BLYP run on hcp Ag (P63/mmc), (10-11) surface, 6.6 Å film finished: calculated band gap = 0.00 eV; vs experiment: bulk Ag (Fm-3m): band gap 0 eV (a metal, no gap)
DFT-r2SCAN run on TaMo3Ge7Si (Pm), neutral antisite molybdenum on the germanium sublattice (next to 4 Ge, 3 Mo and 1 Ta), 24-site supercell finished: density of states within about 0.4 eV of the Fermi level = 0.252 states/eV per atom
DFT-r2SCAN run on (10-10) Fe2PtNi surface (R-3m), film 6.0 angstroms in thickness finished: density of states within about 0.2 eV of the Fermi level = 0.814 states/eV per atom, spin polarisation near the Fermi level = -62.19 %, largest spin moment on one atom = 3.193 μB
DFT-r2SCAN run on (110) Au4Ag surface (C2/m), film 3.4 angstroms in thickness finished: surface energy = 1.16 J/m2
DFT-HSE06 run on GaAl5P3As3 (Pm), neutral arsenic-site vacancy (site 1 of 3), 24-atom supercell, referenced to the pure elements (remark: doubtful: it includes the strain energy of another functional's geometry) finished: formation energy = 4.33 eV
DFT-r2SCAN run on (010) MnFeS3 surface (P21/m), film 4.8 angstroms in thickness finished: net magnetic moment = 1.40 μB/atom
DFT-HSE06 run on NbAu2 (P6/mmm) (remark: doubtful: it includes the strain energy of another functional's geometry) finished: formation energy = -0.14 eV/atom
DFT-r2SCAN run on Ga4NP2As (Pmm2), silicon substitutional on arsenic, substituted fraction x = 1/4 (remark: doubtful) finished: net spin moment of the cell = 0.259 μB, largest spin moment on one atom = 0.039 μB
AM05 run on CaCu2O3 (Pmmn), scandium substitutional on copper, 25% Sc-doped (remark: doubtful) finished: density of states within about 0.4 eV of the Fermi level = 0.258 states/eV per atom
DFT-PBEsol run on (10-10) CuIn surface (P6/mmm), film 15.3 angstroms in thickness finished: calculated band gap = 0.00 eV
DFT-r2SCAN run on Fe4Pt4Ni5 (I4/m) finished: density of states within about 0.4 eV of the Fermi level = 0.598 states/eV per atom, spin polarisation near the Fermi level = -54.66 %, largest spin moment on one atom = 3.304 μB
BEEF-vdW run on TlCrO2Cl2 (Pmm2) finished: calculated widest gap near the Fermi level = 0.638 eV, calculated gap between filled and empty levels = 0.638 eV
DFT-PBEsol run on CaPuO4 (R-3m) finished: lattice constant a = 3.836 Å, lattice constant c = 17.31 Å
PET-MAD-S 1.6 (machine-learned potential) run on (11-20) Hf2CSe surface (P63/mmc), film 5.1 angstroms in thickness finished: surface energy = 2.18 J/m2
M06-2X run on Se2O (C2) (remark: doubtful) finished: refractive index at 589 nm = 2.694
DFT-HSE06 run on Sr3MnSnO7 (I4mm) (remark: not the ground state) finished: largest spin moment on one atom = 2.743 μB
DFT-PBEsol run on In5P2AsSb2 (Imm2) finished: shear modulus (Hill average) = 25.55 GPa, Young's modulus (Hill average) = 66.02 GPa, Poisson's ratio (Hill average) = 0.292, Vickers hardness (empirical estimate) = 3.857 GPa, longitudinal speed of sound in a polycrystal = 4.013 km/s, transverse speed of sound in a polycrystal = 2.175 km/s
DFT-PBEsol run on Co2Ge (dicobalt germanide) (Pnma), (100) slab, film 4.9 angstroms in thickness finished: net magnetic moment = 0.75 μB/atom
HISS+SOC run on (100) Rh2In2Sn surface (P4/mbm), film 3.5 angstroms in thickness (remark: doubtful) finished: work function = 4.19 eV
rev-vdW-DF2 run on 6R-tantalum disulfide, arsenic substitutional on tantalum (site 2 of 2), substituted fraction x = 1/8 finished: density of states within about 0.4 eV of the Fermi level = 0.371 states/eV per atom
r²SCAN-L run on ScTaRuFe (F-43m) finished: density of states within about 0.2 eV of the Fermi level = 0.218 states/eV per atom
DFT (LDA) run on HfZr2SnS8 (P3m1), bromine substitutional on sulfur (site 1 of 8), substituted fraction x = 1/24 (remark: doubtful: it includes the strain energy of another functional's geometry) finished: substitution energy = -0.09 eV
DFT-PBEsol run on Sr3Bi2 (tristrontium dibismuthide) (R-3c) finished: calculated widest gap near the Fermi level = 0.548 eV, calculated gap between filled and empty levels = 0.548 eV
r²SCAN+D4 run on In7GaP4As4 (Pmm2), neutral In vacancy (site 2 of 4), 32-atom cell, from the pure elements (remark: doubtful) finished: formation energy = 3.97 eV